{"compound": "tetragonal Ca2LaGaO", "space_group": "P4/mmm, No. 123", "method": "r²SCAN", "worst-axis resistivity scaling figure of merit ρ_0 × λ [×10⁻¹⁶ Ω m²]": 172}
{"compound": "Co3(AsO4)2", "space_group": "P21/c", "method": "r2SCAN+U", "splitting between the top valence band and the next same-spin band [eV]": 0.00}
{"compound": "orthorhombic MnWO4", "space_group": "Cmcm, No. 63", "method": "r2SCAN+U", "calculated smallest valence-to-conduction band separation at the same k-point [eV]": 3.77, "calculated energy gap including spin-orbit interaction [eV]": 3.68}
{"compound": "tetragonal LaCuIn6", "space_group": "P4/mmm, No. 123", "method": "r²SCAN", "unscreened free-electron (Drude) plasma energy [eV]": 4.24, "lowest bare plasma energy over all polarisations [eV]": 3.41, "lowest bulk plasmon energy [eV]": 11.62, "−ε_1/ε_2 at 633 nm": 0.19, "solar absorptance α_s (opaque) [%]": 33, "T_vis of a 10 nm film [%]": 15}
{"compound": "EuPd2Sn2", "space_group": "P4/nmm", "method": "r²SCAN", "d ln μ/d ln V of the magnetic moment μ": 0.02, "bulk modulus of elasticity [GPa]": 84.3}
{"compound": "trigonal CsAgFe2I8", "space_group": "P-3, No. 147", "method": "r2SCAN+U+rVV10 shifted to the HSE06 gap", "refractive index in the long-wavelength limit": 2.29, "high-frequency relative permittivity": 5.22, "n(589 nm)": 3.10, "long-wavelength birefringence": 0.032, "birefringence Δn at 589 nm": 0.378, "threshold energy for direct absorption of 1 per micrometer [eV]": 1.99}
{"compound": "cubic Mg3Ni2Ge", "space_group": "Fd-3m, No. 227", "method": "r²SCAN", "average Bader charge of Mg [e]": 1.45, "average Bader charge of Ni [e]": -1.82, "average Bader charge of Ge [e]": -0.73}
{"compound": "monoclinic Pt6Sn2B", "space_group": "C2/m, No. 12", "method": "r²SCAN", "CIE 1976 lightness": 79, "color coordinate a*": 0.00, "yellowness (b*)": 1, "C*_ab": 1}
{"compound": "LiCuHfSeS2", "space_group": "Cmcm", "method": "r2SCAN shifted to the HSE06 gap", "calculated absorption onset relative to the band gap [eV]": 0.07, "threshold energy for direct absorption of 10 per micrometer [eV]": 2.75, "linear absorption coefficient (direct transitions, 589 nm) [per μm]": 2.6, "theoretical maximum power conversion efficiency of a 0.5 μm thick solar cell from direct absorption [%]": 26.5}
{"compound": "hexagonal Y3Sc3ReTe2", "space_group": "P-62m, No. 189", "method": "r²SCAN", "E_form [eV per atom]": -0.79}
{"compound": "trigonal Ca2RuGa6", "space_group": "P-3m1, No. 164", "method": "r²SCAN", "interband part of Im ε(ω) at a photon energy of 3 eV": 15, "interband part of Im ε(ω) at a photon energy of 5 eV": 6.8}
{"compound": "tetragonal MgPt5Te", "space_group": "P4/mmm, No. 123", "method": "r²SCAN", "reflectance (λ = 450 nm) [%]": 61, "reflectance (λ = 550 nm) [%]": 70, "reflectance (λ = 633 nm) [%]": 69, "reflectance (λ = 650 nm) [%]": 70}
{"compound": "monoclinic Na3NpZr2N6", "space_group": "C2/m, No. 12", "method": "r2SCAN shifted to the HSE06 gap", "index of refraction at 589 nm for light polarized perpendicular to the ab-plane": 2.58, "refractive index n_a at 589 nm": 3.28, "n_b(589 nm)": 3.31}
{"compound": "rhombohedral Rb4U3PuSe8", "space_group": "R-3m, No. 166", "method": "r2SCAN+rVV10", "DOS at the Fermi level (SOC included) [per eV per atom]": 0.36}
{"compound": "SrNb2O6", "space_group": "P63/mcm", "measured": "SrNb2O6 (P21/c): band gap = 4.18 eV (powder, UV-vis diffuse reflectance absorption edge)", "method": "HSE06", "calculated energy gap [eV]": 5.23}
{"compound": "trigonal Mo2PtC", "space_group": "P-3m1, No. 164", "method": "r²SCAN", "Re ε_r at 633 nm wavelength": -10, "imaginary part of the dielectric function at 633 nm": 25}
{"compound": "orthorhombic LiZn2ReN4", "space_group": "Pmn21, No. 31", "method": "r²SCAN", "electron effective mass m* [m_e]": 1.40}
{"compound": "monoclinic Sr4TiMo3O12", "space_group": "P2/m, No. 10", "method": "r2SCAN+U", "principal EFG component V_zz at the Ti site [×10²¹ V/m²]": 3.45, "titanium electric field gradient (EFG) asymmetry parameter": 0.27, "Ti NQCC (absolute value) [MHz]": 20.6, "highest NQR transition frequency for Ti [MHz]": 4.38}
{"compound": "monoclinic MnScO3", "space_group": "P21/c, No. 14", "method": "r2SCAN+U", "bulk elastic modulus [GPa]": 137}
{"compound": "Pt5AuZn6", "space_group": "Cmmm", "method": "r²SCAN", "unscreened free-electron (Drude) plasma energy [eV]": 7.28, "lowest bare plasma energy over all polarisations [eV]": 6.36, "lowest bulk plasmon energy [eV]": 15.53, "−ε_1/ε_2 at 633 nm": 0.48, "solar absorptance α_s (opaque) [%]": 34, "T_vis of a 10 nm film [%]": 34}
{"compound": "tetragonal Sc5RuZn4", "space_group": "P4/mmm, No. 123", "method": "r²SCAN", "principal EFG component V_zz at the Ru site [×10²¹ V/m²]": 5.18, "ruthenium electric field gradient (EFG) asymmetry parameter": 0.00, "Ru NQCC (absolute value) [MHz]": 57.7, "highest NQR transition frequency for Ru [MHz]": 17.3}
{"compound": "cubic Mn3Ge", "space_group": "Pm-3n, No. 223", "method": "r²SCAN", "interband part of Im ε(ω) at a photon energy of 0.5 eV": 76, "interband part of Im ε(ω) at a photon energy of 0.75 eV": 60, "interband part of Im ε(ω) at a photon energy of 1 eV": 41, "interband part of Im ε(ω) at a photon energy of 1.25 eV": 30, "interband part of Im ε(ω) at a photon energy of 1.5 eV": 20, "interband part of Im ε(ω) at a photon energy of 2 eV": 16}
{"compound": "NaSrBi", "space_group": "P-62m", "method": "r2SCAN+rVV10 shifted to the HSE06 gap", "refractive index at 589 nm (E ⊥ c)": 4.42, "n_c(589 nm)": 3.65}
{"compound": "Sc3O3N", "space_group": "P21/m", "method": "r²SCAN", "3d orbital population per Sc atom (occupied states)": 1.3, "scandium 3d band centre (filled states only, valence band top at zero) [eV]": -2.66, "2p orbital population per O atom (occupied states)": 5.0, "oxygen 2p band centre (filled states only, valence band top at zero) [eV]": -2.84, "2p orbital population per N atom (occupied states)": 4.3, "nitrogen 2p band centre (filled states only, valence band top at zero) [eV]": -1.38}
{"compound": "tetragonal YAg5Cl8", "space_group": "I-4, No. 82", "method": "r2SCAN shifted to the HSE06 gap", "threshold energy for direct absorption of 1 per micrometer [eV]": 4.03, "calculated absorption onset relative to the band gap [eV]": 0.72, "threshold energy for direct absorption of 10 per micrometer [eV]": 4.95, "linear absorption coefficient (direct transitions, 589 nm) [per μm]": 0.00, "theoretical maximum power conversion efficiency of a 0.5 μm thick solar cell from direct absorption [%]": 0.1}
{"compound": "rhombohedral Li3Ni3Sn2", "space_group": "R3m, No. 160", "method": "r²SCAN", "average Bader charge of Li [e]": 0.84, "average Bader charge of Ni [e]": -0.59, "average Bader charge of Sn [e]": -0.38}
{"compound": "Cs2HgSb4S8", "space_group": "P-1", "method": "r2SCAN+rVV10", "electron effective mass m* [m_e]": 1.20}
{"compound": "PbAs2O4", "space_group": "P21/c", "method": "r2SCAN shifted to the HSE06 gap", "principal index of refraction at λ = 589 nm with vibration direction 42° from c": 2.03, "refractive index at 589 nm in a direction 18° from the a axis": 2.08, "n_b(589 nm)": 2.09}
{"compound": "orthorhombic KHgOCl", "space_group": "Pmma, No. 51", "method": "r2SCAN+rVV10", "principal EFG component V_zz at the K site [×10²¹ V/m²]": -1.74, "potassium electric field gradient (EFG) asymmetry parameter": 0.55, "K NQCC (absolute value) [MHz]": 2.54, "highest NQR transition frequency for K [MHz]": 1.33, "principal EFG component V_zz at the O site [×10²¹ V/m²]": -13.9, "oxygen electric field gradient (EFG) asymmetry parameter": 0.43}
{"compound": "tetragonal SmPd2Ga2", "space_group": "I4/mmm, No. 139", "method": "r²SCAN", "plasma energy ħω_p [eV]": 5.43, "v_F,rms [×10⁵ m/s]": 5.71, "figure of merit ρ_0λ [×10⁻¹⁶ Ω m²]": 10.1, "min. plasma freq. [eV]": 5.34, "maximum Drude plasma frequency [eV]": 5.61, "ρ_0λ along the best axis [×10⁻¹⁶ Ω m²]": 9.40}
{"compound": "SrAu3Ga4", "space_group": "P4/mmm", "method": "r²SCAN", "worst-axis resistivity scaling figure of merit ρ_0 × λ [×10⁻¹⁶ Ω m²]": 24.2}
{"compound": "monoclinic Ca3ZnCoO6", "space_group": "C2/c, No. 15", "method": "r2SCAN+U", "net magnetic moment μ [μB/atom]": 0.00}